[DFT-PBE] Ba3V2O8 (space group R-3m): frequency of the highest optical mode at Γ with LO–TO splitting = 902 cm⁻¹
[BLYP] Ti₃GeC₂ (space group P6₃/mmc): length of lattice vector a = 3.140 Å, c = 18.069 Å; vs experiment: a = 3.07, c = 17.76 Å
[vdW-DF-cx] trirutile CoSb₂O₆: length of lattice vector a = 4.670 Å, c = 9.421 Å; vs experiment: a = 4.64, c = 9.25 Å (trirutile)
[BLYP] AlB2-type LuB₂: length of lattice vector a = 3.255 Å, c = 3.760 Å; vs experiment: a = 3.246, c = 3.704 Å (hexagonal)
[rev-vdW-DF2] ZnCr2O4 (space group Fd-3m): mean atomic volume = 10 A^3/atom; vs experiment: volume 10.32 Å³/atom (298 K, diffraction)
[PBE0] rock salt RbF: polycrystalline shear modulus G = 13.9 GPa, isotropic Young's modulus = 35.6 GPa, orientation-averaged Poisson's ratio = 0.281, C11 = 54.0 GPa, C12 = 13.7 GPa, C13 = 13.7 GPa; vs experiment: shear modulus 13 GPa (rocksalt), Young's modulus 33.35 GPa (NaCl structure, polycrystal, 298 K, Voigt-Reuss-Hill average of single-crystal constants, from single-crystal elastic constants), Poisson's ratio 0.299 (rock salt, 295 K, Hill average of single-crystal constants, ultrasonic pulse), C11 55.2 GPa (NaCl type, single crystal, 298 K), C12 13.5 GPa
[hybrid DFT (HSE06)] CdCl2-type CoCl₂ (space group R3̄m), on the r2SCAN+D4 structure (remark: on the structure from r²SCAN+D4, of the electrons alone, at long wavelengths): RI = 1.84, birefringence magnitude = 0.204; vs experiment: refractive index 1.51 (at 630 nm)
[r2SCAN+D4] K₂CrO₄ (space group Pnma): frequency of the highest optical mode at Γ with LO–TO splitting = 993 cm⁻¹
[DFT-PBEsol] hcp Er: mean atomic volume = 29 A^3/atom; vs experiment: volume 30.50 Å³/atom (43 K, diffraction)
[r2SCAN+rVV10, corrected for spin-orbit coupling] scheelite SrWO4 (space group I41/a): calculated bandgap energy = 4.9 eV
[r2SCAN0] Tl2BiP2S7 (space group C2/c): mean atomic volume = 27 A^3/atom; vs experiment: volume 25.30 Å³/atom (175 K, diffraction)
[r2SCAN+D4] Ti₂InC (space group P6₃/mmc) (remark: without LO-TO splitting): ω_max(Γ) = 637 cm⁻¹
[HSEsol] NaCl-type YbSe: C33 = 133 GPa, C44 = 29.7 GPa, C66 = 29.7 GPa
[RPBE] SrMg₃SiN₄ (space group I4₁/a): length of lattice vector a = 11.722 Å, c = 13.752 Å; vs experiment: a = 11.495, c = 13.512 Å (293 K, diffraction)
[r2SCANh] szomolnokite (FeSO₄·H₂O) (space group C2/c): length of lattice vector a = 6.978 Å, cell length b = 7.633 Å, c = 7.595 Å, β = 115.94 deg; vs experiment: a = 7.086, b = 7.55 Å (295 K, synchrotron powder X-ray diffraction, on the paper's own axes)
[G₀W₀@HSE06] chalcopyrite AgFeSe2 (space group I-42d), on the r2SCAN structure: calculated minimum direct band gap = 2.02 eV